GLLB-SC predicts that ordered W0.75Mo0.25O3 (I4mm, #107) (ε_biax = -0.5% in the (001) plane) has a calculated bandgap of 1.83 eV.
PBEsol predicts that CuSe2 (Pnnm) has a cell length a of 4.974 Å, a b-axis length of 6.112 Å, a length of lattice vector c of 3.724 Å, a D_calc of 6.497 g/cc, a mean NN distance of 2.417 Å and a smallest first-neighbour distance of selenium of 2.363 Å. In the lab, it shows a = 5.023, b = 6.196, c = 3.747 Å (on the paper's own axes).
r²SCAN predicts that In2AlAs2Sb (P3m1, #156) (pressure: 1 GPa) has a relative volume variation of -1.717 %.
AM05 gives L12 Ni3Fe (biaxially strained by +2.4% in the (001) plane, cell otherwise fixed) a DOS within ~0.2 eV of EF of 0.747 states/eV per atom, a Fermi velocity averaged over the Fermi surface of 3.221 10⁵ m/s, a spin polarisation of the electronic states near the Fermi level of -59.33 % and a maximum spin magnetic moment on a single atom of 2.819 Bohr magnetons. Measurements on unstrained Ni3Fe (Pm-3m) find an ordered moment of 2.97 μB (for Fe, neutron diffraction).